In3GaP3As in Amm2, orthorhombic, +2% biaxial strain in the (001) plane | DD-r²SCANH | calculated smallest direct gap: 1.105 eV
AlRhF6 in R-3, rhombohedral, +1.5% uniaxial strain along [1-100] | GLLB-SC | calculated smallest direct gap: 3.556 eV
thortveitite-type Sc2Ge2O7 in C2/m, +1.5% biaxial strain in the (100) plane | MS1 | calculated smallest direct gap: 4.848 eV
SeOF2 in Pca21, orthorhombic, at 2 GPa | HSE06+D3(BJ) | calculated smallest direct gap: 5.293 eV
Ba6Cu2AuBi3 in Immm, orthorhombic | DFT-LDA | calculated smallest direct gap: 0.557 eV
CsAcSeTe in R3m, rhombohedral, -0.8% uniaxial strain along [0001] | r2SCAN meta-GGA | calculated smallest direct gap: 2.645 eV
SnSiO4 in Pnc2, orthorhombic | DD-PBE0 | calculated smallest direct gap: 5.386 eV
KBiZr2O6 in P4mm, tetragonal | DFT (PBEsol) | calculated smallest direct gap: 3.015 eV
BaSbAsO6 in P312, trigonal, at 4 GPa | HSE06 hybrid DFT | calculated smallest direct gap: 5.424 eV
CuHg2ScSe4 in I-4, tetragonal | HSE06 hybrid DFT | calculated smallest direct gap: 1.623 eV
Ca3V2O8 in C2/m, monoclinic | HISS+SOC | calculated smallest direct gap: 6.002 eV [lab value: Ca3V2O8 (R3c): optical gap = 3.55 eV (powder, UV-vis diffuse reflectance onset)]
PtS in P42/mmc, at 9 GPa | HSEsol | calculated smallest direct gap: 1.648 eV [lab value: PtS (tetragonal, B17, P42/mmc) at ambient pressure: optical gap = 0.8 eV (polycrystal)]
RbLaIn2Cl6 in R3, rhombohedral | DFT-LDA | calculated smallest direct gap: 3.384 eV
TiSiO4 in Cmmm, orthorhombic | GW (G₀W₀@HSE06) | calculated smallest direct gap: 3.270 eV
Ga3PAs2 in Imm2, on the lattice of In3PAs2 | HISS | calculated smallest direct gap: 0.188 eV
Cs2SeN2 in R-3m, rhombohedral | HSE06 hybrid DFT | calculated smallest direct gap: 2.336 eV
In3Al2As4Sb in Imm2, orthorhombic | HISS+SOC | calculated smallest direct gap: 1.206 eV | hole mass (harmonic mean over directions): 0.162 m_e
Sc2Se3 in Immm, orthorhombic, +1% uniaxial strain along [010], other dimensions held | revM06 | calculated smallest direct gap: 3.848 eV [lab value: unstrained Sc2Se3 (Fddd): band gap = 2.13 eV]
GeS2 in I-42d, tetragonal, at 2 GPa | DFT (PBEsol) | calculated smallest direct gap: 2.453 eV
Cs2PbZn2Te4 in C2/m, monoclinic | TASK | calculated smallest direct gap: 1.818 eV
Ba2AuSb in R-3m, rhombohedral | HSE06 hybrid DFT | calculated smallest direct gap: 1.360 eV
GaSe in C2/m, on the lattice of GaTe | DFT-LDA | calculated smallest direct gap: 0.412 eV [lab value: unstrained GaSe (phase not stated): smallest direct gap = 2.0 eV (single crystal, 298 K, E0 reflection peak at zone centre, same for both polarizations)]
Lu2Cl3I3 in P-6, hexagonal | SG4 | calculated smallest direct gap: 2.006 eV
Lu3H3I2ClBr3 in Cm, monoclinic | HSE06+D3(BJ) | calculated smallest direct gap: 4.447 eV | hole mass (harmonic mean over directions): 1.171 m_e